Task: estimate the DFT-PBE result for HfSiTe4 (space group Cmc2_1).
Answer: formation enthalpy -0.43 eV/atom

Task: estimate the DFT-PBE result for the (0 0 1) facet of PtNi3 (space group C2/c) (5.5 Å thick film).
Answer: density of electronic states g(E) within roughly 0.2 eV on either side of the Fermi level 1.621 states/eV per atom, electron spin polarization in an energy window around E_F -74.92 % and maximum local spin moment 0.849 μ_B

Task: estimate the DFT-r2SCAN result for N incorporated on the C sublattice (next to 4 Ti and 2 W) in Ti3WC2 (space group Ima2) (1 out of 8).
Answer: substitutional energy -1.33 eV

Task: estimate the MACE-MPA-0 (machine-learned potential) result for Sn4Ge2HfSiO16 (space group Fmmm).
Answer: bulk modulus K 189 GPa

Q: What does DFT-PBEsol give for a (110) film of TiAu (about 7 Å thick)?
A: The lattice parameter along the a axis is 4.924 Å, the b is 5.421 Å, the average nearest-neighbor distance is 2.680 Å and the vertical distance between the top and bottom atoms is 5.867 Å.

Task: estimate the HSE06@PBE result for the (110) surface of C (space group Fd-3m) (15.1 Å film, hydrogen-capped).
Answer: ionization potential (IP) 3.54 eV

Task: estimate the DFT-PBEsol result for the (1 0 0) facet of TiNbGe2 (space group Cmmm) (3.6 Å thick film).
Answer: work function 3.70 eV

Q: What does WC give for an atomically thin sheet of titanium disulphide (space group P-3m1) (3L) (remark: doubtful)?
A: The density of electronic states g(E) within roughly 0.2 eV on either side of the Fermi level is 0.160 states/eV per atom.

Q: What does SevenNet-l3i5 (machine-learned potential) give for the neutral Mg vacancy (10-fold site) in Mg6As2BiSb (space group Fmm2) (30-atom cell, chemical potentials of the pure elements)?
A: The ΔE_f is 0.53 eV.

Task: estimate the vdW-DF-C09 result for In incorporated on the Ag sublattice in AgCu5Sn2 (space group Pmm2) (1 out of 4) (remark: doubtful: it includes the strain energy of another functional's geometry).
Answer: substitutional energy 0.49 eV

Task: estimate the DFT-r2SCAN result for gallium monophosphide (space group R-3m).
Answer: cell volume per atom 20.6 A^3/atom
Experiment gives GaP (F-43m) a volume of 20.24 Å³/atom (diffraction).

Task: estimate the DFT-r2SCAN result for the (11-20) surface of Na2ClBr (space group R-3m) (4.0 Å film).
Answer: surface energy 0.30 J m⁻²